First-principles data

Task: estimate the DFT (r2SCAN) result for Mo3WO12 (space group Pm).
Answer: mean atomic volume 14 Å³ per atom

Task: estimate the PET-MAD-S 1.6 (machine-learned potential) result for BaNa$_{2}$P$_{2}$ (space group I4/mmm, tetragonal).
Answer: mean atomic volume 25 Å³ per atom

In the lab, SiO2 (quartz, P3121) shows a band gap of 9.0 eV (approximate).
Task: estimate the HSE06@PBE result for α-cristobalite SiO$_{2}$.
Answer: calculated band gap E$_{g}$ 7.4 eV

In experiments on AlN (P63mc), the volume is 10.43 Å³/atom (diffraction).
Q: What does N12 give for wurtzite AlN (space group P63mc)?
A: The mean atomic volume is 10 Å³ per atom.

Q: What does DFT (PBEsol) give for PdNa$_{2}$O$_{2}$ (space group Cmc2$_{1}$, orthorhombic) (remark: without LO-TO splitting)?
A: The highest optical phonon frequency at Γ is 533 cm⁻¹.

Q: What does rSCAN give for NiSc$_{2}$Mg$_{2}$ (space group I4/mmm, tetragonal)?
A: The average DOS within approximately ±0.2 eV of the Fermi level is 0.505 states/eV per atom.

Task: estimate the DFT (r2SCAN) result for ordered In$_{0.8}$Al$_{0.2}$As$_{0.2}$P$_{0.8}$ (space group R3m, rhombohedral).
Answer: mean atomic volume 25 Å³ per atom

Q: What does SevenNet-l3i5 (machine-learned potential) give for InGa3AlN5 (space group R3m)?
A: The K$_{0}$ is 161 GPa.

Q: What does SevenNet-l3i5 (machine-learned potential) give for ordered CaZr$_{0.5}$Ti$_{0.5}$N$_{2}$ (space group P4mm, tetragonal)?
A: The formation energy from the elements is -1.4 eV/atom.

Task: estimate the DFT (PBEsol) result for SnSr$_{4}$Te$_{5}$ (space group I4/mmm, tetragonal).
Answer: mean atomic volume 35 Å³ per atom

Task: estimate the r²SCAN+rVV10 result for GaBNAs (space group P$\bar{6}$m2, hexagonal) (pressure: 0.5 GPa).
Answer: mean atomic volume 16 Å³ per atom

Q: What does DFT (r2SCAN) give for GaMg$_{2}$La$_{3}$ (space group P$\bar{3}$m1, trigonal) (remark: without LO-TO splitting)?
A: The highest optical phonon frequency at Γ is 211 cm⁻¹.

Task: estimate the DFT (PBEsol) result for In3SbAs2 (space group I-4m2).
Answer: frequency of the lowest Γ-point optical mode (negative values denote imaginary frequencies) 39.50 cm⁻¹, average κ$_{L}$ at 300 K 10.48 W m⁻¹ K⁻¹, κ$_{L}$ (⊥ c, 300 K) 11.34 W m⁻¹ K⁻¹, κ$_{L}$ along the c axis at 300 K 8.755 W m⁻¹ K⁻¹ and Tr(κ$_{L}$)/3 at 300 K with zero isotopic mass variance 10.51 W m⁻¹ K⁻¹

Task: estimate the optB86b-vdW result for FeB-type TiSi (space group Pnma).
Answer: average DOS within approximately ±0.2 eV of the Fermi level 0.309 states/eV per atom

Task: estimate the DFT-LDA result for ScCsS$_{2}$ (space group P6$_{3}$/mmc, hexagonal) (-4.5% axial strain along [1$\bar{1}$00] at fixed cross-section).
Answer: frequency of the lowest Γ-point optical mode (negative values denote imaginary frequencies) 56.74 cm⁻¹

Q: What does GAM give for ordered Cs$_{0.5}$K$_{1.5}$S (space group P$\bar{4}$m2, tetragonal)?
A: The formation energy from the elements is -0.9 eV/atom.

Q: What does SCAN+rVV10 give for CaLaN4 (space group C2)?
A: The average DOS within approximately ±0.2 eV of the Fermi level is 0.476 states/eV per atom.

Task: estimate the GAM result for ordered LuCuSTe$_{0.5}$Se$_{0.5}$ (space group Cm, monoclinic).
Answer: formation energy from the elements -0.8 eV/atom

Q: What does EAM (force field) give for PtWTaTi (space group F$\bar{4}$3m, cubic)?
A: The longitudinal wave velocity of the polycrystalline aggregate is 4.373 km s⁻¹, the isotropic aggregate V$_{S}$ is 2.033 km s⁻¹ and the θ$_{D}$ from elastic constants is 264.4 K.

Q: What does hybrid DFT (HSE06) give for NbTi$_{3}$Hf$_{2}$N$_{6}$ (space group P$\bar{6}$m2, hexagonal) (remark: doubtful: it includes the strain energy of another functional's geometry)?
A: The formation energy from the elements is -1.6 eV/atom.

Task: estimate the hybrid DFT (HSE06) result for Ni$_{3}$Ba (space group R$\bar{3}$m, rhombohedral) (+2% uniaxial strain parallel to [0001]) (remark: without LO-TO splitting).
Answer: highest optical phonon frequency at Γ 142 cm⁻¹

Task: estimate the r²SCAN+rVV10 result for ordered PbSe$_{0.25}$Te$_{0.75}$ (space group P4/mmm, tetragonal) (under biaxial strain of -3% in the (110) plane).
Answer: energy difference ΔE with respect to the unstrained lattice 28.50 meV/atom and average of the two in-plane principal stresses (tension taken as positive) -4.982 GPa

Q: What does DFT (PBEsol) give for AlCd$_{4}$ (space group Immm, orthorhombic)?
A: The theoretical density is 7.816 g/cm³, the average nearest-neighbor distance ⟨d$_{NN}$⟩ is 2.955 angstrom, the a-axis length is 2.955 angstrom, the cell parameter along the b axis is 4.260 angstrom, the lattice parameter c is 16.09 angstrom and the mean bond length between the Cd site and its 12 nearest neighbours is 3.071 angstrom.

Task: estimate the PBEsol+D3(BJ) result for Cd$_{4}$RbP$_{2}$As (space group R$\bar{3}$m, rhombohedral) (remark: without LO-TO splitting).
Answer: highest optical phonon frequency at Γ 293 cm⁻¹

Task: estimate the PET-OMat-S (machine-learned potential) result for In3GaAsSb3 (space group Pm) (remark: without LO-TO splitting).
Answer: highest optical phonon frequency at Γ 195 cm⁻¹

Task: estimate the DFT (PBEsol) result for AlCuO$_{2}$ (space group R$\bar{3}$m, rhombohedral).
Answer: calculated band gap E$_{g}$ 0.4 eV

Q: What does WC give for VNbY$_{2}$O$_{8}$ (space group I$\bar{4}$, tetragonal) (remark: doubtful: it includes the strain energy of another functional's geometry)?
A: The formation energy from the elements is -3.2 eV/atom.

Task: estimate the BEEF-vdW result for ordered Cd$_{0.5}$Zn$_{0.5}$S$_{0.75}$Se$_{0.25}$ (space group Cmm2, orthorhombic) (+1.2% uniaxial strain parallel to [010]).
Answer: energy difference ΔE with respect to the unstrained lattice 0.548 meV/atom and uniaxial stress (tension positive) 0.696 GPa

Q: What does r²SCAN+D4 give for BeCu2Br4 (space group I-42m)?
A: The hole effective mass (harmonic mean over directions) is 1.358 m_0.

Q: What does optPBE-vdW give for Ni$_{6}$Ge$_{2}$Si (space group P$\bar{6}$2m, hexagonal) (remark: doubtful: it relaxed to a cell whose proportions differ from the given one's by over 8%)?
A: The formation energy from the elements is -0.4 eV/atom.

Measurements on PtMn (P4/mmm) find a band gap of 0 eV (metallic, no gap).
Q: What does optB88-vdW give for PtMn (space group P4/mmm)?
A: The calculated band gap E$_{g}$ is 0.0 eV.

Q: What does hybrid DFT (HSE06) give for LaPt2Zn2 (space group P4/mmm)?
A: The mean atomic volume is 20 Å³ per atom.